Calculated properties

formula & symmetry & system & observed & theory & remark & atomic volume [Å3/atom] \\
\hline
Hf3CdHg2Ga6 & C2/m & - & - & DFT (PBEsol) & - & 17.7 \\
In3Ga3P5As & P3m1 & -2% uniaxial strain along [1-100] & - & DFT (PBEsol) & - & 22.9 \\
Sr2ZrTiO6 & P21/c & - & - & rigid-ion Morse (force field) & - & 13.1 \\
WSSe & P-6m2 & -1% biaxial strain in the (0001) plane & - & rev-vdW-DF2 & - & 18.9 \\
VMnIrRh & Pmmm & +4.5% biaxial strain in the (001) plane & - & r2SCAN meta-GGA & doubtful & 14.1 \\
W3Si4C7 & R3m & at 7.5 GPa & - & DFT (PBEsol) & - & 11.0 \\
Ga4Al3As7 & P1 & - & - & GFN1-xTB (tight binding) & - & 23.0 \\
Ba2BiSbO6 & C2/m & - & volume = 15.54 Å³/atom (diffraction) & DFT (PBEsol) & - & 15.6 \\